DFT results

Crystal & Space group & Case & Functional & Remark & Result & experiment \\
\hline
W$_{3}$RuN$_{4}$ & P3m1 & - & PET-OMat-S (machine-learned potential) & without LO-TO splitting & highest optical phonon frequency at Γ 706 cm-1 & - \\
PtNiGeSi & Pm & -0.5% biaxial strain in the (010) plane & MACE-MPA-0 (machine-learned potential) & - & average volume per atom 14.4 A^3/atom & - \\
FeBi2Se4 & - & sheet, +6% biaxial strain in its plane & revPBE & - & net magnetic moment μ 0.57 μB per atom & - \\
Sc$_{5}$Al$_{2}$P$_{7}$ & C2/m & - & vdW-DF-cx & - & average volume per atom 17.9 A^3/atom & - \\
W2AgPt & Pmm2 & - & PBEsol & - & average volume per atom 15.4 A^3/atom & - \\
CuFePt$_{2}$F$_{12}$ & P$\bar{1}$ & uniaxial [100] strain of -2.25% & PBEsol & doubtful & shortest Cu–neighbor distance in the first coordination shell 2.013 Å; distance from Cu to its farthest first-shell neighbor 2.034 Å & - \\
HfCrCN & P3m1 & - & PBEsol & - & density of electronic states g(E) within roughly 0.2 eV on either side of the Fermi level 0.406 states/eV per atom; Fermi-surface average of v$_{F}$ 3.116 10⁵ m/s & - \\
InVC2 & P3m1 & P3m1 order with 10% unlike pairs & PBE+SOC & doubtful: a label or description may not fit the structure that was computed & calculated VBM–CBM gap 0.00 eV & - \\
Hf$_{3}$Si$_{3}$N$_{8}$ & Pm & - & GLLB-SC & doubtful & hole eff. mass (directional harmonic avg.) 1.756 m₀ & - \\
HgBiO$_{2}$ & P6$_{3}$/mmc & - & PBE+D3(BJ) & - & average volume per atom 19.6 A^3/atom & - \\
Ba$_{2}$SnTiO$_{6}$ & Fm$\bar{3}$m & - & MACE-MPA-0 (machine-learned potential) & - & average volume per atom 13.8 A^3/atom & - \\
WS$_{2}$ & - & two-dimensional (2D) nanosheet & revPBE & - & E$_{vac}$ − E$_{CBM}$ 3.87 eV & - \\
Al$_{2}$O$_{3}$ & Pnnm & - & r2SCAN & - & CBM effective mass 0.44 m₀ & - \\
Al$_{3}$Te$_{2}$S & I4/mmm & under 3 GPa & PBEsol & - & calculated VBM–CBM gap 0.00 eV & - \\
RbLaTiO4 & I4mm & - & BLYP & - & formation energy per atom -3.11 eV/atom & - \\
MgCdGe$_{2}$O$_{6}$ & R3 & - & LDA & - & calculated VBM–CBM gap 2.45 eV & - \\
Pt2CoIrSi4 & Pm & - & PBE & - & density of electronic states g(E) within roughly 0.2 eV on either side of the Fermi level 0.194 states/eV per atom & - \\
Cd$_{3}$Pr & R$\bar{3}$m & - & PBE & - & largest on-site spin moment 2.166 μB & - \\
SnO$_{2}$ & P6$_{3}$mc & ε$_{biax}$ = +1.5% in the (0001) plane & PBE+D3(BJ) & - & a-axis lattice constant 3.280 Å; c-axis length 8.608 Å; theoretical density 6.240 g/cm^3; average nearest-neighbor distance 2.130 Å; shortest Sn–neighbor distance in the first coordination shell 2.128 Å; distance from Sn to its farthest first-shell neighbor 2.136 Å & unstrained SnO2 (cassiterite, P42/mnm): density 6.9 g/cm³ (specific gravity) \\
SrRuO$_{3}$ & Cmcm & - & PBEsol & - & theoretical density 6.641 g/cm^3; average nearest-neighbor distance 2.087 Å; a-axis lattice constant 3.208 Å; unit cell dimension b 9.978 Å; c-axis length 7.396 Å; minimum pair distance r$_{min}$ around Ru sites 1.937 Å & SrRuO3 (orthorhombic, Pnma): density 6.484 g/cm³ \\
BaCaSi$_{4}$ & P2/m & - & optB88-vdW & - & calculated VBM–CBM gap 0.00 eV & - \\
Ta$_{2}$SbAsO$_{10}$ & Pm & under 10 GPa & PBE & - & a-axis lattice constant 3.799 Å; unit cell dimension b 3.736 Å; c-axis length 12.70 Å; theoretical density 6.618 g/cm^3; average nearest-neighbor distance 1.860 Å; mean bond length between the Sb site and its 6 nearest neighbours 1.961 Å & - \\
PtIn2 & Fm-3m & - & PBE & - & density of electronic states g(E) within roughly 0.2 eV on either side of the Fermi level 0.397 states/eV per atom; Fermi-surface average of v$_{F}$ 10.94 10⁵ m/s; polarization-averaged intraband plasma energy 7.550 eV; directionally averaged resistivity–mean free path product 9.770 10⁻¹⁶ Ω m² & - \\
CoPtAl$_{5}$ & Cm & in the CoNiAl$_{5}$ lattice & r2SCAN & - & density of electronic states g(E) within roughly 0.2 eV on either side of the Fermi level 0.335 states/eV per atom & - \\
RuNiGe$_{4}$ & R$\bar{3}$m & - & PBEsol & - & formation energy per atom -0.16 eV/atom & - \\
AlAs & - & - & RPBE & - & CBM effective mass 0.33 m₀ & electron mass 0.35 m_e (zincblende, X minimum) \\
zinc blende AlP & F$\bar{4}$3m & - & GW (G₀W₀@PBE) & - & calculated smallest valence-to-conduction band gap at the same k-point 3.963 eV & smallest direct gap 3.6 eV (298 K, at zone centre) \\
MgAgAs-type LuNiSb & - & - & PBEsol & - & average volume per atom 19.7 A^3/atom & volume 20.04 Å³/atom (diffraction) \\
Ti2Sn3O10 & Cmm2 & - & rigid-ion Morse (force field) & - & average volume per atom 11.4 A^3/atom & - \\
rock salt PbTe & Fm$\bar{3}$m & - & PBE & - & formation energy per atom -0.40 eV/atom & formation enthalpy -69.5 kJ/mol \\
CdCl2-type CoCl2 & R-3m & +1.6% uniaxial strain along [11-20] & vdW-DF-cx & without LO-TO splitting & highest optical phonon frequency at Γ 277 cm-1 & - \\
TaNb$_{3}$C$_{2}$N$_{2}$ & Pmm2 & -2.25% biaxial strain parallel to (100), zero out-of-plane strain & PBE & - & strain energy 27.99 meV/atom; avg. in-plane stress (+ = tension) -18.91 GPa & - \\